compound	space group	system	functional	result	observed
BaSrNH	R-3m	-	r2SCAN+rVV10	calculated smallest valence-to-conduction band separation at the same k-point 2.19 eV	-
thoreaulite (SnTa2O6)	-	-	an independent-particle absorption spectrum (r2SCAN+rVV10, shifted to HSE06's gap)	Δn(589 nm) 0.188; refractive index at a wavelength of 589 nm 2.43; calculated blueshift of the optical absorption onset from the electronic band gap 0.11 eV	refractive index 2.499 (at 589 nm, greatest principal value)
BaYCuSe3	Cmcm	-	r2SCAN+rVV10	frequency of the lowest-lying optic mode at the zone centre 51 cm-1; highest optical phonon frequency for q → 0 including the nonanalytic term 243 cm-1	-
Na2BaO(O2)	P6_3mc	-	r²SCAN	formation energy -1.66 eV/atom	-
barium platinum rhodium nitride Ba2PtRhN2	Pmmm	-	r²SCAN	room-temperature resistivity 5.9 uOhm cm	-
palladium aluminum silicide Pd2AlSi	Fm-3m	wavelength: 633, thickness: 10	GGA-PBEsol	CIELAB chroma 5; solar absorptance of a flat surface 35 %; visible light transmittance of a film 10 nm thick 31 %; bandwidth of hyperbolic dispersion 0.00 eV; polarization contrast in reflectance at 633 nm 0 points; ⟨σ_abs⟩/V over the 400–700 nm band for a small sphere in H₂O 21.8 μm² per μm³	-
Pb3GeTe4	R3m	-	r2SCAN+rVV10, averaged at 300 K	average effective mass of holes 0.42 mₑ	-
Li2CdSiO4	Pmn21	-	r²SCAN	ρ 4.15 g/cm^3; decomposition energy ΔEd (compound minus competing phases) -26 meV atom⁻¹; cohesive energy (E_coh) 4.92 eV/atom	-
Ba-Ga compound BaGa6	Cmmm	-	r²SCAN	ρ 6.15 g/cm^3; decomposition energy ΔEd (compound minus competing phases) 82 meV atom⁻¹; cohesive energy (E_coh) 3.01 eV/atom; electronic DOS g(EF) 0.38 per eV per atom	-
sodium bismuth oxide NaBiO2	C2/c	-	r2SCAN+rVV10	V/N 15.1 Å³ per atom	volume 15.60 Å³/atom (diffraction)
cerium rhodium platinum silicide CeRhPt4Si	P4/mmm	-	linear response in r2SCAN	electron-phonon coupling constant λ (r2SCAN) 0.11	-
europium tantalum nitride EuTaN2	R-3m	-	r²SCAN	V/N 12.8 Å³ per atom	-
LuTiN2	R-3m	-	GGA-PBEsol	αK_T (PBEsol, 300 K) 5.53 MPa/K	-
CaICl	P3m1	-	HSE	calculated smallest valence-to-conduction band separation at the same k-point 5.17 eV	-
PdAuAl4	I41/amd	-	r²SCAN	minimum plasma energy over polarizations 7.80 eV; solar absorptance of a flat surface 21 %; plasmonic quality factor −ε1/ε2 at 633 nm 4.75; reflectance at 633 nm 90 %; visible light transmittance of a film 10 nm thick 70 %	-
monoclinic BiScO3	-	-	a calculation of effective masses (r2SCAN on HSE06's structure, without spin-orbit coupling)	average effective mass of holes 2.89 mₑ; conduction-band density of states effective mass 0.57 mₑ; lightest principal electron mass 0.38 mₑ; electron effective mass in the heaviest direction 0.78 mₑ; splitting between the lowest and next conduction bands at the conduction band minimum 0.74 eV; hole density-of-states effective mass 4.26 mₑ	-
NaLaSn2S4	I-4m2	-	r2SCAN+rVV10	calculated E_gap 0.39 eV	-
sodium barium arsenide NaBaAs	P-62m	-	r2SCAN+rVV10	ρ 4.37 g/cm^3; decomposition energy ΔEd (compound minus competing phases) -77 meV atom⁻¹; cohesive energy (E_coh) 3.22 eV/atom	-
lanthanum indium hydride LaInH6	R-3	temperature: 300, bands: hse06, carriers: holes, doping: 19	perturbation theory (r2SCAN)	optical dielectric constant (AMSET input) 6.9	-
Ca-Hg-Zn compound CaHg2Zn3	P6/mmm	-	GGA-PBEsol	formation energy -0.21 eV/atom	-
zincblende MgS	-	-	r2SCAN+rVV10	ρ 2.08 g/cm^3; decomposition energy ΔEd (compound minus competing phases) 58 meV atom⁻¹; cohesive energy (E_coh) 4.09 eV/atom	MgS (Fm-3m): density 2.66 g/cm³ (calculated from X-ray cell), cohesive energy 739 kJ/mol, or 3.83 eV per atom (heats of formation)
Ta-Ni-Pt compound TaNiPt2	Pmmn	-	r2SCAN+rVV10	formation energy -0.70 eV/atom	-
ZnAl2Se4	Fd-3m	-	HSE	calculated smallest valence-to-conduction band separation at the same k-point 2.62 eV; ρ 4.86 g/cm^3; decomposition energy ΔEd (compound minus competing phases) 29 meV atom⁻¹	density 4.84 g/cm³ (spinel, metastable high-pressure phase, X-ray density); ZnAl2Se4 (I-4): band gap 3.68 eV (single crystal, 10 K, direct, from A exciton series limit, E||c, excitonic reflection spectra)
Pb4Bi2O7	C2/m	-	r2SCAN+rVV10	V/N 18.7 Å³ per atom	-
thallium tin sulfide Tl2SnS3	C2/m	-	HSE	calculated smallest valence-to-conduction band separation at the same k-point 1.48 eV	band gap 1.44 eV (monoclinic)
K3OCl	Pnma	-	r2SCAN+rVV10	static dielectric constant 8.6	-
rubidium scandium selenide RbSc4Se5	R3m	-	r2SCAN+rVV10	minimum plasma energy over polarizations 0.76 eV; solar absorptance of a flat surface 59 %; plasmonic quality factor −ε1/ε2 at 633 nm 0.00; reflectance at 633 nm 9 %; visible light transmittance of a film 200 nm thick 11 %; polarization contrast in reflectance at 633 nm 4 points	-
Ba2CaB6O12	R-3	-	HSE	calculated E_gap 6.72 eV	optical gap 6.97 eV (single crystal, UV transmission cutoff)
barium copper sulfide BaCu2S2	P-3m1	-	r²SCAN	optical dielectric constant 8.32	-
calcium rhodium silicide CaRh4Si6	P-6m2	-	r²SCAN	ρ 6.32 g/cm^3; decomposition energy ΔEd (compound minus competing phases) 118 meV atom⁻¹; cohesive energy (E_coh) 5.38 eV/atom; electronic DOS g(EF) 0.20 per eV per atom	-
Sr2CaNbSb3O	Pnma	-	r²SCAN	V/N 31.5 Å³ per atom	-
NaZr2(PO4)3	R-3c	-	r2SCAN+rVV10	ρ 3.20 g/cm^3; decomposition energy ΔEd (compound minus competing phases) -36 meV atom⁻¹; cohesive energy (E_coh) 6.19 eV/atom	density 3.2 g/cm³ (ceramic, X-ray density, XRD Rietveld refinement)